At the GGA-PBE level, PtRu₅NbTa (Pmm2) shows a lattice constant a of 3.905 Å, a lattice constant b of 3.913 Å, a lattice constant c of 7.799 Å, a density of 13.57 g/cm³, a mean distance to the nearest neighbour of 2.744 Å and a shortest distance from Ru to its first shell of neighbours of 2.727 Å.
At the GGA-PBEsol level, ordered Sn₀.₂₅Si₀.₂₅Ge₀.₅ (I-42d) (biaxially strained by -1.5% in the (001) plane) shows a lattice constant a of 5.736 Å, a lattice constant c of 11.70 Å, a density of 5.039 g/cm³, a mean distance to the nearest neighbour of 2.449 Å, a shortest distance from Sn to its first shell of neighbours of 2.618 Å and a longest distance from Sn to its first shell of neighbours of 2.618 Å.
Experiment gives TiBaO3 (Amm2) a = 3.984, b = 5.674, c = 5.692 Å (diffraction, on the paper's own axes). Experiment gives unstrained TiBaO3 (tetragonal, P4mm) a density of 6.01 g/cm³ (single crystal). According to DFT-LDA, orthorhombic perovskite TiBaO₃ (biaxially strained by +2% in the (001) plane) has a lattice constant a of 4.013 Å, a lattice constant b of 5.717 Å, a lattice constant c of 5.561 Å, a density of 6.070 g/cm³, a mean distance to the nearest neighbour of 2.068 Å and a shortest distance from O to its first shell of neighbours of 1.870 Å.
Measurements on ZnS (P63mc) find a = 3.82, c = 24.96 Å (8H). Measurements on ZnS (phase not stated) find a density of 4.08 g/cm³ (CVD). According to GGA-PBE, 8H-ZnS has a lattice constant a of 3.848 Å, a lattice constant c of 25.16 Å, a density of 4.011 g/cm³ and a mean distance to the nearest neighbour of 2.357 Å.
According to GGA-PBE, GaAl2BN4 (I-4) has a lattice constant a of 4.260 Å, a lattice constant c of 8.438 Å, a density of 4.133 g/cm³ and a mean distance to the nearest neighbour of 1.738 Å.
In the lab, unstrained MgS (NaCl type, Fm-3m) shows a density of 2.66 g/cm³. At the GGA-PBE level, MgS (P3m1) (+1% biaxial strain in the (0001) plane) shows a lattice constant a of 4.074 Å, a lattice constant c of 26.04 Å, a density of 2.000 g/cm³, a mean distance to the nearest neighbour of 2.471 Å, a shortest distance from S to its first shell of neighbours of 2.464 Å and a longest distance from S to its first shell of neighbours of 2.481 Å.
At the r2SCAN meta-GGA level, Ga₂SrSe₄ (Cccm) (biaxially strained by +2.4% in the (010) plane) shows a lattice constant a of 6.445 Å, a lattice constant b of 10.83 Å, a lattice constant c of 11.31 Å, a density of 4.571 g/cm³, a mean distance to the nearest neighbour of 2.551 Å and a shortest distance from Ga to its first shell of neighbours of 2.418 Å.
According to GGA-PBEsol, ordered In₀.₅Al₀.₅As₀.₅Sb₀.₅ (P3m1) has a lattice constant a of 4.318 Å, a lattice constant c of 7.083 Å, a density of 4.915 g/cm³, a mean distance to the nearest neighbour of 2.558 Å, a shortest distance from Sb to its first shell of neighbours of 2.654 Å and a longest distance from Sb to its first shell of neighbours of 2.819 Å.